DFT results

At the HSE06 level, TaNO in C2/m (-1.6% biaxial strain in the (100) plane) shows a cell length a of 13.19 Å, a unit-cell edge length b of 3.792 Å, a lattice parameter c of 6.599 Å, a theoretical density of 8.856 g cm⁻³, an average nearest-neighbor distance of 1.931 Å and a shortest center-to-vertex distance in the O coordination polyhedron of 1.890 Å. As measured, TaNO (C2/m) has a = 12.931, b = 3.874, c = 6.698 Å (powder X-ray diffraction, on the paper's own axes).

According to PBEsol, VTi2Si2C5 in P3m1, no. 156 (+3% biaxial strain parallel to (11-20)) has a cell length a of 3.236 Å, a lattice parameter c of 13.54 Å, a theoretical density of 3.649 g cm⁻³, an average nearest-neighbor distance of 1.944 Å, a shortest center-to-vertex distance in the V coordination polyhedron of 1.956 Å and a longest V–X distance (X = first-shell neighbor) of 1.992 Å.